PbGe3Te4 (Pm, monoclinic)
functional: r2SCAN+rVV10
remark: doubtful: the gap is so narrow that the bands may be inverted
electron band mass: 0.17 m0

half-Heusler CoMnSb (F-43m)
functional: DFT-PBEsol
mass per unit volume: 8.327 g/cm^3
average nearest-neighbor distance ⟨d_NN⟩: 2.480 Å
lattice parameter a: 5.728 Å
mean bond length between the Co site and its 8 nearest neighbours: 2.480 Å
lab value: a = 5.87 Å (half-Heusler)

PtCoNi2Si4 (Pm, monoclinic), cell parameters taken from PtPdNi2Si4
functional: DFT-r2SCAN
average DOS within approximately ±0.2 eV of the Fermi level: 0.278 states/eV per atom

SrGa2 (P6/mmm), -4.5% uniaxial strain along [1-100]
functional: PET-MAD-S 1.6 (machine-learned potential)
remark: without LO-TO splitting
maximum zone-center phonon frequency (no LO-TO splitting): 255 cm^-1

Co5Ag6Au (P3m1, trigonal)
functional: PET-OMat-S (machine-learned potential)
stiffness matrix element C44: 22.59 GPa
Poisson's ratio (Hill): 0.372
aggregate compressional wave velocity V_P: 3.939 km/s
transverse sound velocity v_t of the polycrystalline aggregate: 1.779 km/s
θ_D from the mean sound velocity: 241.7 K

In3PSb2 (I4/mmm, tetragonal)
functional: DFT-r2SCAN
mean atomic volume: 26 Å3/atom

ThAu (Cmcm)
functional: MACE-MPA-0 (machine-learned potential)
polycrystalline shear modulus in the Voigt-Reuss-Hill approximation: 15.26 GPa
Hill Young's modulus E_H: 43.24 GPa
Poisson's ratio (Hill): 0.417
aggregate compressional wave velocity V_P: 2.816 km/s
transverse sound velocity v_t of the polycrystalline aggregate: 1.064 km/s
θ_D from the mean sound velocity: 120.7 K

C15 CaPd2 (Fd-3m)
functional: DFT-r2SCAN
average DOS within approximately ±0.2 eV of the Fermi level: 0.495 states/eV per atom
melting point: 1505 K
lab value: melting point 1573 K

quaternary Heusler RuFeCoSi
functional: MACE-MPA-0 (machine-learned potential)
remark: without LO-TO splitting
maximum zone-center phonon frequency (no LO-TO splitting): 297 cm^-1

3R-WS2 (R3m), -4.5% biaxial strain in the (0001) plane
functional: DFT (LDA)
mean atomic volume: 16 Å3/atom
lab value: unstrained WS2 (R3m): volume 17.74 Å³/atom (diffraction)

BaPbFeBiO6 (F-43m, cubic), ferromagnetic
functional: HSEsol
net spin moment: 0.3 μB/atom

In6Se7 (P21/m), -2% uniaxial strain along [100]
functional: SevenNet-0 (machine-learned potential)
strain energy: 1.248 meV/atom
σ (uniaxial, tension positive): -0.719 GPa

PtCuAl (I4mm, tetragonal), 3 GPa
functional: DFT-PBEsol
relative volume variation: -1.645 %

PdNiGe2 (Pmc21)
functional: DFT-PBE
remark: doubtful: it includes the strain energy of another functional's geometry
formation enthalpy: -0.3 eV atom⁻¹

HfZr2Nb2N5 (Immm, orthorhombic)
functional: PET-OMat-S (machine-learned potential)
formation enthalpy: -1.5 eV atom⁻¹

SnBiSbTe4, two-dimensional (2D) nanosheet
functional: DFT-PBE
remark: without LO-TO splitting
maximum zone-center phonon frequency (no LO-TO splitting): 158 cm^-1

ordered HgS0.8Se0.2 (I-4m2, tetragonal)
functional: DFT-PBEsol
remark: doubtful
c-axis length: 29.59 Å

Zn2SbBr (P3m1, trigonal)
functional: PBE+D3(BJ)
mass per unit volume: 4.799 g/cm^3
average nearest-neighbor distance ⟨d_NN⟩: 2.604 Å
lattice parameter a: 4.399 Å
c-axis length: 6.864 Å
mean bond length between the Sb site and its 4 nearest neighbours: 2.555 Å

LiCdPO4 (Pnma), -1.5% uniaxial strain along [100]
functional: DFT-PBEsol
electron band mass: 0.44 m0

SiGe5 (I-4m2, tetragonal), 4.5 GPa
functional: DFT-PBEsol
remark: without LO-TO splitting
maximum zone-center phonon frequency (no LO-TO splitting): 415 cm^-1

AgTaO3 (R-3c, rhombohedral)
functional: DFT-PBEsol
relative permittivity ε_r (electronic contribution, averaged over directions): 6.993
static refractive index n(0) averaged over directions: 2.644

AuBO2 (R-3m, rhombohedral)
functional: PBE+U
remark: doubtful
average DOS within approximately ±0.2 eV of the Fermi level: 0.303 states/eV per atom

K3ScI6 (Fm-3m)
functional: SevenNet-0 (machine-learned potential)
formation enthalpy: -1.5 eV atom⁻¹

Fe2O3 (R-3c, rhombohedral), -1% uniaxial strain parallel to [11-20]
functional: rigid-ion Morse (force field)
strain energy: 0.849 meV/atom
σ (uniaxial, tension positive): -2.848 GPa